DFT results

In experiments on OsP4 (P-1), the band gap is 0.6 eV (h, triclinic, powder, 450 to 500 K, thermal gap, twice the resistivity activation energy, resistivity vs temperature). Within r2SCAN, β-OsP₄ is found to have a calculated Eg (direct) of 1.65 eV and a calculated band gap including spin-orbit coupling of 1.46 eV.

MnSeO₄ (#62) was studied in r²SCAN+U, where its calculated Eg (direct) equals 2.67 eV.

Within r²SCAN+U, Ag₃FeV₂O₈ (#15) is found to have a calculated Eg (direct) of 1.83 eV.

Within r2SCAN, Li₄TeO₅ (#2) is found to have a calculated Eg (direct) of 3.92 eV and a calculated band gap including spin-orbit coupling of 3.76 eV.

ordered Hg₀.₅Zn₀.₅Se₀.₅S₀.₅ (#160) was studied in r²SCAN+rVV10, where its calculated Eg (direct) equals 0.61 eV and its calculated band gap including spin-orbit coupling equals 0.57 eV.

Experimentally, CuGa0.5Al0.5Te2 (alloy, I-42d) has a band gap of 1.45 eV (nanostructure). Within r²SCAN+rVV10, ordered CuGa₀.₅Al₀.₅Te₂ (#121) is found to have a calculated Eg (direct) of 0.63 eV and a calculated band gap including spin-orbit coupling of 0.36 eV.

CoAuO₂ (#166) was studied in r²SCAN+U, where its calculated Eg (direct) equals 1.58 eV, its calculated band gap including spin-orbit coupling equals 0.55 eV and its calculated smallest direct gap including spin–orbit coupling (SOC) equals 1.46 eV.

Within r2SCAN, K₇Nb(SO₄)₆ (#148) is found to have a calculated Eg (direct) of 3.41 eV.

Ac2BiIrO8 (P-1) was studied in r2SCAN, where its calculated Eg (direct) equals 0.99 eV and its calculated band gap including spin-orbit coupling equals 0.91 eV.

Bi₂SeS₂ (#71) was studied in r²SCAN+rVV10, where its calculated Eg (direct) equals 1.06 eV and its calculated band gap including spin-orbit coupling equals 0.32 eV.

AgGaTeS (#24) was studied in r²SCAN+rVV10, where its calculated Eg (direct) equals 1.12 eV and its calculated band gap including spin-orbit coupling equals 1.03 eV.

Within r2SCAN, V₂O₃(SeO₄)₂ (#15) is found to have a calculated Eg (direct) of 2.46 eV.

Rb2NaBiF6 (Fm-3m) was studied in r2SCAN, where its calculated Eg (direct) equals 5.61 eV and its calculated band gap including spin-orbit coupling equals 4.46 eV.

RbV(HPO₃)₂ (#36) was studied in r²SCAN+U, where its calculated Eg (direct) equals 1.28 eV.

Experiment gives Hg2Nb2O7 (Fd-3m) a band gap of 1.8 eV. Hg₂Nb₂O₇ pyrochlore was studied in r2SCAN, where its calculated Eg (direct) equals 1.54 eV and its calculated band gap including spin-orbit coupling equals 0.96 eV.

monoclinic double perovskite Sr₂SmNbO₆ was studied in r2SCAN (remark: 4f levels left out), where its calculated Eg (direct) equals 3.86 eV.